Calculated properties

formula  space group  system  theory  remark  result  lab value
FeNi9Cu2  #123  -  PET-OMat-S (machine-learned potential)  -  ΔHf -0.01 eV per atom  -
UBi2O6  #164  +3% biaxial strain in the (0001) plane  r2SCAN+D4  -  calculated band gap 1.59 eV  -
Tl2Te  #164  +4.5% biaxial strain in the (0001) plane, other dimensions held  HSE06  doubtful: two programs disagree under PBEsol  strain energy 17.63 meV/atom  -
MoRu5CoAl5  I-4m2  -  r2SCAN  -  cell volume per atom 13.2 Å³/atom  -
hexagonal Ga2S3  #169  -  evGW@r2SCAN  -  calculated minimum vertical band gap 3.772 eV  Ga2S3 (Cc): band gap 3.2 eV
Hf4CrC2Te  P-6m2  -  rMS-RPBEl  -  net spin moment 0.38 μ_B/atom  -
Sn4PbSiN2  #10  -  PBEsol  -  crystal density 7.874 g/cm^3; average nearest-neighbour interatomic distance 2.549 Å; cell parameter a 5.614 Å; length of lattice vector b 3.309 Å; c-axis lattice parameter 8.605 Å; lattice parameter β (conventional cell) 103.1 degrees  -
Sn3SbO4F3  #146  -  HSE06  -  calculated minimum vertical band gap 4.064 eV  -
Sm2BiO2  I4/mmm  -  MACE-MPA-0 (machine-learned potential)  -  cell volume per atom 22.0 Å³/atom  -
HfTa2VO8  #21  at 3 GPa  r2SCAN  -  distance from oxygen to the furthest atom in its first coordination sphere 2.174 Å; change in cell volume -1.822 %  -
Ba2RuN2  #139  -  LDA  -  calculated band gap 0.00 eV  -
ScGe3BiTe6  #160  -  r2SCAN+rVV10  -  cell parameter a 4.170 Å; c-axis lattice parameter 65.01 Å; crystal density 6.296 g/cm^3; average nearest-neighbour interatomic distance 2.869 Å; minimum distance from Ge to its nearest neighbors 2.787 Å; distance from germanium to the furthest atom in its first coordination sphere 2.811 Å  -
Pb3Nb2O8  #166  -  SevenNet-0 (machine-learned potential)  -  elastic constant C11 79.83 GPa; elastic constant C12 45.77 GPa; elastic constant C13 56.80 GPa; elastic constant C33 165.2 GPa; elastic constant C44 -7.88 GPa  -
Au7Ni2  #162  -  SevenNet-l3i5 (machine-learned potential)  -  lowest ω_opt(Γ) (< 0 if imaginary) 16.00 1/cm  -
HfTaV2Ge2  P4mm  -  PBEsol  -  lowest ω_opt(Γ) (< 0 if imaginary) 81.43 1/cm  -
NaNCO  #160  at 8 GPa  HSE06@PBE  -  calculated minimum vertical band gap 6.320 eV  -
Sr2Cu2BiSb  P-4m2  -  r2SCAN+SOC  -  ΔHf -0.57 eV per atom  -
AgC2N3  #62  -1.2% biaxial strain in the (100) plane  PBEsol  doubtful  harmonic average of the effective mass of holes over crystal directions 1.181 mₑ  -
sodalite-type Sr4Al6O12S  -  -  PBEsol  -  ν_VRH 0.353; longitudinal wave velocity of the polycrystalline aggregate 6.387 km s⁻¹; polycrystalline transverse sound velocity 3.048 km s⁻¹; elastic Debye temperature θD 394.6 K  -
Co6CuNi5  #71  -  EAM (force field)  -  lowest ω_opt(Γ) (< 0 if imaginary) 120.3 1/cm  -
MgTiAg4  #65  +0.75% uniaxial strain along [100]  HSE12  -  near-Fermi-level density of states (DOS, window half-width ≈ 0.2 eV) 0.290 states/eV per atom; strain energy 0.508 meV/atom; σ_uniaxial (tensile > 0) 1.276 GPa  -
CaAgAs  #187  -  MS-PBEl  -  cell volume per atom 23.5 Å³/atom  CaAgAs (P-62m): volume 21.32 Å³/atom (diffraction)
YAu4Li2  #139  -  r2SCAN  -  near-Fermi-level density of states (DOS, window half-width ≈ 0.2 eV) 0.438 states/eV per atom  -
BaCu2Sb2  #129  -  PET-OMat-S (machine-learned potential)  -  ΔHf -0.46 eV per atom  -
CaTiN2O8  P-3  -  PBEsol  -  static k value 37.7  -
TiPt2S3Se3  #156  -  r2SCAN+D3(BJ)  -  calculated band gap 0.25 eV  -
C10H2F2O2S2  #15  -  rVV10  without LO-TO splitting  top zone-centre optical mode 3164 1/cm  -
purple plague (AuAl2)  #225  +2% uniaxial strain along [110], other dimensions held  MACE-MPA-0 (machine-learned potential)  -  strain energy 3.965 meV/atom; σ_uniaxial (tensile > 0) 3.358 GPa  -
Zr2AuAl3  #166  -  GW (G₀W₀@PBE)  -  near-Fermi-level density of states (DOS, window half-width ≈ 0.2 eV) 0.652 states/eV per atom  -
HfZrSn2S4Se4  #12  -  rev-vdW-DF2  -  mean distance d_avg of the 6 nearest atoms from the Sn site 2.605 Å  -
SnSb3  Pmm2  -  PBEsol  doubtful: it relaxed to a cell whose proportions differ from the given one's by over 8%  ΔHf -0.01 eV per atom  -
Co2NiAg  #11  -  BEEF-vdW  -  calculated band gap 0.00 eV  -